## Cs2PdBr3Cl (Amm2)
DFT-LDA results
remark: doubtful: it includes the strain energy of another functional's geometry
formation energy: -1.5 eV per atom

## MoSi2-type Au2Al (I4/mmm), -2% uniaxial strain along [001]
PET-OMat-S (machine-learned potential) results
lowest optical phonon at the zone centre (negative if imaginary): 81.28 cm⁻¹

## calcite-type VBO3 (R-3c, No. 167), (0001) plane strained biaxially by +1%
DFT (PBEsol) results
net magnetic moment: 0.4 μB per atom
experiment: unstrained VBO3 (R-3c): net moment = 0.362 μB/atom (from static magnetisation)

## NbWO4 (Pmn21, No. 31), (001) plane strained biaxially by +2.4%
DFT (PBE) results
density of states within about 0.4 eV of the Fermi level: 0.463 states/eV per atom
energy relative to the unstrained cell: 11.89 meV/atom
mean in-plane stress, positive in tension: 6.895 GPa